Ga2AlAs2P (space group #156) by GAM → C13 22.13 GPa, C33 146.5 GPa, C44 36.91 GPa, ν_VRH 0.214, Vickers hardness (empirical model) 6.742 GPa, longitudinal acoustic velocity (polycrystalline average) 5.436 km s⁻¹
Cr2P2O7 (space group C2/m) by hybrid DFT (HSE06) → net spin moment 0.73 μB/atom
fluorite-type MgF2 (space group Fm-3m) by GAM → ν_VRH 0.369; vs measured: MgF2 (P42/mnm): Poisson's ratio 0.27
Ag5Al4 (space group #71), -1.2% (010) biaxial strain by PET-OMAD-S (machine-learned potential) → E_strained − E_unstrained 1.219 meV/atom, average in-plane stress (tensile positive) -1.206 GPa
CaIrPb2 (space group Cmcm), +1% biaxial strain in the (001) plane by HSEsol → calculated band-gap energy 0.00 eV
orthorhombic BaTiO3 by GLLB-SC → average electron effective mass 0.98 m_e; vs measured: BaTiO3 (P4mm): electron mass 6.5 m_e
RuCo8 (space group I4/mmm) by vdW-DF2 (remark: doubtful: it includes the strain energy of another functional's geometry) → ΔEf 0.11 eV atom⁻¹
Co4AgTi5 (space group #123) by EAM (force field) (remark: doubtful: it relaxed to a cell whose proportions differ from the given one's by over 8%) → G_VRH 39.73 GPa, polycrystalline Young's modulus (Hill) 108.1 GPa, C11 174.6 GPa, C12 84.91 GPa, C13 124.2 GPa, C33 145.0 GPa
KIn3I4 (space group #65) by DFT-PBEsol → lowest optical phonon frequency at Γ (imaginary shown as negative) 17.90 cm^-1
CsMnBr3 (space group #194), +2% (0001) biaxial strain by PBEsol+U (remark: not the ground state) → largest on-site spin moment 4.642 Bohr magnetons, E_strained − E_unstrained 2.489 meV/atom, average in-plane stress (tensile positive) 0.579 GPa; vs measured: unstrained CsMnBr3 (P63/mmc): ordered moment 3.3 μB (for Mn, neutron diffraction)
Cd5S3Te2 (space group #44), +1.5% (010) biaxial strain by Stillinger-Weber (force field) → volume 28.8 A^3/atom
PbHgS2 (space group #156) by HSE12 → calculated direct band gap 1.658 eV
MnPt15 (space group #221) by SevenNet-l3i5 (machine-learned potential) → C11 173.8 GPa, C12 228.5 GPa, C44 118.0 GPa
SnSi3O8 (space group #5), +1.5% (001) biaxial strain by rigid-ion Morse (force field) → volume 15.3 A^3/atom
Hf2Ti2Mn3Ir (space group #47), +0.8% (100) biaxial strain by PBEsol+DMFT → largest local d moment surviving at long times in the paramagnet 0.502 Bohr magnetons, largest equal-time local magnetic moment of any d shell 1.955 Bohr magnetons, mass enhancement m*/m 1.429
Ca2CrTaO6 (space group #12) by DFT (r2SCAN) (remark: doubtful) → orientationally averaged effective hole mass (harmonic average) 5.673 m_e
CaCuF6 (space group #148) by vdW-DF-C09 → net spin moment 0.12 μB/atom
Sc2RuAu (space group #221) by DFT (r2SCAN) → ΔEf -0.79 eV atom⁻¹
Ba2TiO3F2 (space group #129) by hybrid DFT (HSE06) → calculated band-gap energy 3.87 eV
orthorhombic-I HfO2 (space group #61), under +4.5% shear between [001] and [010] by M11 → calculated direct band gap 11.96 eV; vs measured: unstrained HfO2 (monoclinic, P21/c): smallest direct gap 5.61 eV (powder, 300 K, diffuse reflectance)
Sn4CSi3 (space group #38), -1% (001) biaxial strain by GFN1-xTB (tight binding) → volume 23.2 A^3/atom
HfMo2S8 (space group #164) by r2SCAN+D3(BJ) → calculated band-gap energy 0.78 eV
AgSbTe2 (space group #65), at the lattice parameters of AuSbTe2 by vdW-DF3-opt1 → calculated band-gap energy 0.00 eV; vs measured: unstrained AgSbTe2 (alloy, Fm-3m): optical gap 0.38 eV (295 K, infrared diffuse reflectance onset)
C10H14O4Pt (space group #2), at 2 GPa by r2SCAN+D3(BJ) (remark: doubtful: two programs disagree under rVV10) → orientationally averaged effective hole mass (harmonic average) 1.663 m_e
Ti4CrN4 (space group #87), +3.6% (001) biaxial strain by hybrid DFT (HSE06) → calculated band-gap energy 0.00 eV
C12H18Cd2Cl4N6Se2 (space group #2) by vdW-DF3-opt2 (remark: doubtful) → orientationally averaged effective hole mass (harmonic average) 2.913 m_e
scheelite-type YVO4, biaxially strained by +2.4% in the (100) plane, cell otherwise fixed by GLLB-SC → calculated direct band gap 4.656 eV; vs measured: unstrained YVO4 (zircon, I41/amd): band gap 3.8 eV (single crystal, optical absorption and reflectance)
CaMgGe (space group P-62m) by DFT (LDA) → K0 55 GPa
Ir2RhCo4Ni (space group #123) by DFT-PBEsol → C11 383.2 GPa, C12 164.1 GPa, C13 178.7 GPa, C33 381.6 GPa, C44 198.6 GPa, ν_VRH 0.240
Cu2Se3 (space group #166) by HSE06+D3(BJ) → calculated band-gap energy 0.00 eV
Ga5N3Sb2 (space group R3m) by PET-OMAD-S (machine-learned potential) → volume 16.5 A^3/atom
HfPtVS6 (space group #149) by r2SCAN+D3(BJ) → volume 19.9 A^3/atom